Calculated properties

crystal  space group  case  experiment  functional  V/N [Å^3/atom]
wurtzite cadmium selenide  P6$_3$mc, #186  biaxially strained by -0.8% in the (11$\bar{2}$0) plane  unstrained CdSe (P63mc): volume = 28.05 Å³/atom (diffraction)  PET-OMAD-S (machine-learned potential)  28
NbTe4  P4/mcc  -  volume = 28.88 Å³/atom (diffraction)  PBEsol  29
ordered GaP$_{0.5}$As$_{0.5}$  P3m1, #156  biaxially strained by -1.5% in the (0001) plane  -  GFN1-xTB (tight binding)  23
In3PAs2  Pmm2  -1% biaxial strain in the (001) plane  -  GFN1-xTB (tight binding)  27
Sr2PbZrO6  P4/mmm  at 1.5 GPa  -  MACE-MPA-0+D3(BJ) (machine-learned potential)  15
MnVO4  Cmmm  -  -  SevenNet-0 (machine-learned potential)  11
fluorite-type PtSn$_2$  Fm$\bar{3}$m, #225  -  volume = 22.19 Å³/atom (diffraction)  MS2  22
Mg2PbSiP4  I-4  at 10 GPa  -  r2SCAN+rVV10  21